How well do first-principles methods describe Pr2AuP2O (C2/m)?

### Volume
| source | value | notes |
|---|---|---|
| r2SCAN | 20.63 Å³/atom | calculated |
| experiment | 19.89 Å³/atom | 293 K, diffraction |